rock-salt scandium phosphide / r2SCAN meta-GGA / volume: 18.9 Å³ per atom; vs experiment: volume 18.74 Å³/atom (diffraction)
Ag₃VSe₄ (P4̄2m) / PBE0 (remark: doubtful: it includes the strain energy of another functional's geometry) / energy relative to the P-43m order: 56.76 meV/atom
Mn₄N (tetramanganese nitride) (Pm3̄m), (110) in-plane biaxial strain of +3%, no out-of-plane cell relaxation / DFT (PBEsol) (remark: doubtful: the run may have ended in a false, metastable or unconverged electronic or spin state) / energy relative to the unstrained cell: 31.39 meV/atom / mean in-plane stress, positive in tension: 15.29 GPa
Y2GaAl4Si (Amm2) / r2SCAN meta-GGA / bulk modulus: 77 GPa